Calculated properties

formula, symmetry, case, theory, result, experiment
B2 HfCo, Pm-3m, -, r²SCAN, volume 15.9 Å³/atom, volume = 15.84 Å³/atom (diffraction)
rhombohedral ordered NiGa0.75Al0.25, R3, NM calculation, r²SCAN, E_f -0.46 eV per atom, -
cubic Rb2LiSbCl6, Fm-3m, "gap: G0W0, wavelength: 589, thickness: 500", r²SCAN, calculated Kane energy E_P of the lowest direct interband transition 1.61 eV, -
tetragonal ScPd6Bi, P4/mmm, -, r²SCAN, total magnetic moment per atom 0.00 μB per atom, -
orthorhombic Mg3NbRh4, Pmmm, (010) surface plane, r²SCAN, surface energy γ 1.76 J m⁻², -
Ga2S3, Imm2, -, r²SCAN+rVV10, calculated lowest direct bandgap 2.09 eV, Ga2S3 (Cc): band gap = 3.2 eV
tetragonal Mn2Fe, I4/mmm, (103) surface plane, r²SCAN, surface energy γ 2.08 J m⁻², -
orthorhombic dicalcium germanide, -, -, r²SCAN, ρ_calc 3.04 g/cm^3; formation energy with respect to competing phases -74 meV atom⁻¹; cohesive energy of the solid 3.41 eV per atom, -
LaRh3Si2, Imma, -, r²SCAN, E_f -1.12 eV per atom, -
Fe3B2, P4/mbm, -, revTPSS, E_f -0.35 eV per atom, -
rhombohedral germanium selenide, -, -, r²SCAN+rVV10, volume 22.9 Å³/atom, GeSe (Pnma): volume = 22.57 Å³/atom (diffraction)
La3Ni2Ge2, Pbcm, -, PBEsol, E_f -0.67 eV per atom, -
orthorhombic Mn5GeSi2, Amm2, -, r²SCAN, volume 13.1 Å³/atom, -
orthorhombic bismuth metasilicate, Cmc21, -, r²SCAN, total magnetic moment per atom 0.00 μB per atom, -
trigonal barium antimonate, P-31m, -, GW (G₀W₀@r²SCAN), calculated VBM–CBM gap 5.65 eV, -
triclinic CuNi3O6, P-1, "double counting: following, bands: r2scan, kelvin: 600", r²SCAN+DMFT at 600 K, "minimum of the magnetic-ion character at the VBM and at the CBM (DMFT, 0 if gapless or if the gap is set by a wide band) 0.00 %", -
trigonal Sm3Mg2Al, P-3m1, (21-32) surface plane, r²SCAN, surface energy γ 1.11 J m⁻², -
M'-type erbium tantalate, -, -, r²SCAN, volume 12.0 Å³/atom, volume = 12.17 Å³/atom (diffraction)
cubic La3Cu3Bi4, I-43d, -, HSEsol, calculated lowest direct bandgap 0.59 eV; calculated E_gap with SO coupling 0.25 eV; ρ_calc 9.71 g/cm^3; formation energy with respect to competing phases -37 meV atom⁻¹, -
Mg3Rh3Ge, R-3m, -, r²SCAN, K_0 126 GPa, -
monoclinic Sc2TeSe2, C2/m, -, r²SCAN, volume 26.3 Å³/atom, -
LiSb3O4Cl2, Amm2, (104) surface, r²SCAN, surface energy γ 0.41 J m⁻², -
PrPtBi, F-43m, -, r²SCAN, E_f -1.14 eV per atom, -
orthorhombic HgZn2Te2Se, Cmc21, (010) surface plane, r²SCAN+rVV10, surface energy γ 0.34 J m⁻², -
rhombohedral Ge3Te4, R-3m, -, r²SCAN+rVV10, volume 27.2 Å³/atom, -
Ba2V3O9, P21, -, r²SCAN+U, shear modulus G 30.6 GPa; elastic modulus 77 GPa, -
Li2FeSiO4, Pmn21, -, r²SCAN+U, E_f -2.49 eV per atom, -
rhombohedral YInSe3, R3m, -, HSE06, calculated lowest direct bandgap 1.49 eV, -
monoclinic Li4Fe7O12, C2/m, -, r²SCAN+U, "stabilization energy of the most stable spin configuration found, collinear or not, relative to the trial's own configuration 2.3 meV per magnetic atom; stabilisation energy of non-collinear magnetic order at fixed crystal structure 2.2 meV per magnetic atom; spin-spin angle θ_ij of the nearest noncollinear pair 75 °; stabilisation energy of non-collinear magnetic order with respect to the lowest-energy collinear order 2.3 meV per magnetic atom; E(lowest coplanar or collinear) − E(noncoplanar) 0.0 meV per magnetic atom; stabilisation of the most favourable collinear or non-collinear magnetic structure with respect to FM 42 meV per magnetic atom", -
cubic yttrium iridate, Fd-3m, -, r²SCAN, calculated VBM–CBM gap 0.00 eV, band gap = 0.4 eV (optical conductivity at low temperature)
triclinic Fe9O10, P-1, -, HSE06, calculated VBM–CBM gap 1.79 eV, -
orthorhombic Ti2CuSi4, Cmcm, (151) surface plane, r²SCAN, surface energy γ 1.82 J m⁻², -